First-principles data

## MgSiO3 (C2/m), (100) surface, 15.5 Å film
MACE-MPA-0 (machine-learned potential) results
surface energy: 0.86 J/m2

## FeNiB (Fmmm)
WC results
theoretical band gap: 0.00 eV

## TiSnSSe3 (Pm), sheet, number of layers: 1
LDA results
E_vac − E_F: 5.93 eV

## α-GeSe (Pnma), sheet, 3 layers
PBE results
electron affinity: 3.56 eV
experiment: GeSe (Pnma): electron affinity 4.27 eV (ionisation energy less the band gap)

## ordered VTa0.5Nb0.5O4 (Pm)
AM05+U results
D(E) averaged from about 0.4 eV below to about 0.4 eV above E_F: 0.246 states/eV per atom
electron spin polarization in an energy window around E_F: 60.23 %
largest atomic spin magnetic moment: 1.818 Bohr magnetons

## ordered Cd0.25Hg0.25Zn0.5Se0.5S0.5 (Pm)
PBEsol results
density: 5.859 g/cm3
mean distance to the closest neighbouring atom: 2.417 Å
lattice parameter along the a axis: 6.984 Å
unit cell dimension b: 4.044 Å
unit-cell edge length c: 7.074 Å
interaxial angle β in the conventional cell: 109.2 °

## CdI2-type hafnium disulfide, sheet, number of layers: 3
PBE+D3(BJ) results
cleavage energy E_cl: 0.43 J/m2

## ordered Ta0.5Nb0.5C (P-6m2), Nb-site Hf, substituted fraction x = 1/8
vdW-DF results
remark: doubtful
D(E) averaged from about 0.4 eV below to about 0.4 eV above E_F: 0.373 states/eV per atom

## palladium(II) selenide (PdSe) (P-3m1), neutral Pd vacancy defect, 36-atom cell, Se-rich growth conditions
PET-MAD-S 1.6 (machine-learned potential) results
ΔE_f: -0.44 eV

## Ga2AlAsSb2 (Imm2), (010) surface, 4.2 Å film
PBEsol results
mean distance to the closest neighbouring atom: 2.520 Å
film thickness (nucleus to nucleus): 2.867 Å
shortest nearest-neighbor distance: 2.404 Å

## maldonite (Au2Bi), neutral Au vacancy defect, 24-site supercell
PBE results
mean outward relaxation of the nearest neighbours around the defect: -0.109 Å
largest displacement magnitude among host-lattice atoms: 0.119 Å

## marcasite-type chromium diantimonide, (001) surface plane, d_slab = 7.9 Å
PBEsol results
mean distance to the closest neighbouring atom: 2.638 Å
film thickness (nucleus to nucleus): 6.307 Å
shortest nearest-neighbor distance: 2.630 Å

## CdAgAsO4 (Cmcm)
PBEsol results
density: 6.362 g/cm3
mean distance to the closest neighbouring atom: 1.868 Å
lattice parameter along the a axis: 5.749 Å
unit cell dimension b: 9.339 Å
unit-cell edge length c: 6.984 Å
mean As–neighbor distance (4 nearest neighbors): 1.724 Å

## ordered Al0.5In1.5BPAs2 (C2)
PBE results
enthalpy of mixing ΔH_mix from the I-4m2 end members In2BPAs2 and Al2BPAs2: 4.537 meV/atom

## Mg3Zn2HgO6 (C2), (100) surface, 4.9 Å film
PBE+U+D3(BJ) results
surface energy: 1.35 J/m2

## K6Si2O7 (P21/c), neutral K vacancy (site 1 of 3), 30-atom cell, from the pure elements
r2SCAN results
ΔE_f: 3.94 eV

## hexagonal close-packed ruthenium, (0001) surface plane, d_slab = 10.7 Å
PBEsol results
E_vac − E_F: 5.26 eV
experiment: work function 5.4 eV (hcp, single crystal, (0001) face)

## Al2PSb (R3m), (11-20) surface, 4.1 Å film
WC results
VBM depth below vacuum: 5.70 eV

## ordered In0.25Ga0.75Sb (P-43m)
revTPSS results
E_form: -0.07 eV per atom

## TaWGe2Si2 (Amm2), Ge-site Ga (next to 5 Si, 2 Ta and 3 W), substituted fraction x = 1/12
PET-OMAD-S (machine-learned potential) results
substitution energy: 0.14 eV

## Al3GaN3As (Amm2)
PBEsol results
remark: doubtful: the k-mesh, or the interpolation on it, may be too coarse
D(E) averaged from about 0.4 eV below to about 0.4 eV above E_F: 0.098 states/eV per atom

## ordered In0.5Al0.5N (P3m1), (11-20) surface plane, d_slab = 10.0 Å
PBE results
mean distance to the closest neighbouring atom: 1.936 Å
film thickness (nucleus to nucleus): 8.766 Å
shortest nearest-neighbor distance: 1.824 Å

## rosiaite-type lead metaantimonate, (11-20) surface plane, d_slab = 5.4 Å
PBE results
VBM depth below vacuum: 6.90 eV

## ordered Ga0.5Al0.5Sb (Pmc2_1), (010) surface plane, d_slab = 7.5 Å
PBE results
VBM depth below vacuum: 4.58 eV